DFT results

Formula  Space group  measured  Functional  Volume [Å³ per atom]
tetragonal Ir1 Si3 Sr1  I4mm  -  r²SCAN  18
tetragonal F4 Pb1  I4₁/a  F4 Pb1 (I4/mmm): volume = 14.48 Å³/atom (diffraction)  PBE  14
tetragonal Cl7 Cs1 W2  P4₂/mmc  -  r²SCAN+U  27
cubic Rh4 Si4 Y3  I-43m  -  r²SCAN  18
cubic Mn8 Ni3 Zn5  Pm-3m  -  r²SCAN  13
MnTlAs  P4/nmm  -  r²SCAN  25
rhombohedral Co1 Si1 Te3  R-3  -  r²SCAN+rVV10  25
cubic K2SnBr6  Fm-3m  -  HSEsol  32
orthorhombic Ca1 Fe2 O4  Cmcm  -  r²SCAN+U  11
rhombohedral Co1 F6 Tc1  R-3  -  r²SCAN  13
tetragonal Cr1 F6 Rb2  I4/mmm  Cr1 F6 Rb2 (Fm-3m): volume = 17.20 Å³/atom (diffraction)  PBE  19
LiCuS  R3  -  HSE06  15
trigonal Au3 Ca1 Lu2  P-3m1  -  r²SCAN  22
NaCl-type SnSe  -  volume = 27.27 Å³/atom (diffraction)  vdW-DF-cx  27
tetragonal Al1 K1 Si1  P4/nmm  -  r²SCAN  25
TbNiGa2  Cmmm  -  PBE  18
hexagonal Hf1 Sb5 U3  P6₃/mcm  -  r²SCAN  26
monoclinic Ge1 N3 P1  C2/c  -  r²SCAN+rVV10  10
orthorhombic Br1 S1 Sb1  Pnma  volume = 26.18 Å³/atom (diffraction)  r²SCAN+D4  27
LaFe3P  P4/nmm  -  PBE  17
monoclinic Br1 La1 S1  P2₁/c  -  vdW-DF3-opt2  29
KTcO3  Pm-3m  -  r²SCAN  12
tetragonal Ba1 Ca2  I4/mmm  -  r²SCAN  50
orthorhombic K2 Mn1 Se2  Ibam  volume = 30.44 Å³/atom (diffraction)  r²SCAN+rVV10  29